Q: What does GGA-PBEsol give for orthorhombic Al1 As1 Ga1 Sb1 (space group No. 25)?
A: The volume is 25.8 Å³/atom.

Task: estimate the GGA-PBEsol result for trigonal Al1 B1 N2 (space group No. 156) ((0001) biaxial strain, ε = -2%).
Answer: volume 7.9 Å³/atom

Q: What does Stillinger-Weber (force field) give for monoclinic Cd8 S4 Se3 Te1 (space group No. 6)?
A: The volume is 26.9 Å³/atom.

Q: What does CHGNet 0.3.0 (machine-learned potential) give for orthorhombic calcium titanate (space group No. 38)?
A: The volume is 12.1 Å³/atom.
When CaTiO3 (Pnma) is measured, the volume is 11.18 Å³/atom (diffraction).

Task: estimate the DFT-LDA result for rhombohedral Hg5 S1 Te4 (space group No. 160).
Answer: volume 31.8 Å³/atom

Task: estimate the DFT-LDA result for monoclinic InSe (space group C2/m).
Answer: volume 24.9 Å³/atom

Q: What does PET-MAD-S 1.6 (machine-learned potential) give for Mg2PBr (space group P3m1)?
A: The volume is 22.9 Å³/atom.

Q: What does GGA-PBE give for CuPt-ordered AlGaAs$_{2}$?
A: The volume is 23.6 Å³/atom.